Computed values

PET-OMAD-S (machine-learned potential) run on GeSi9 (space group Imm2) (remark: without LO-TO splitting) finished: top optical phonon = 500 cm⁻¹
DFT-PBEsol run on manganese monoxide (space group P42/mmc) (remark: not the ground state; without LO-TO splitting) finished: top optical phonon = 629 cm⁻¹ [experiment: MnO (antiferromagnetic, rhombohedrally distorted rocksalt, Fm-3m): highest zone-centre phonon = 292 cm⁻¹ (single crystal, 5 K, far-infrared reflectivity)]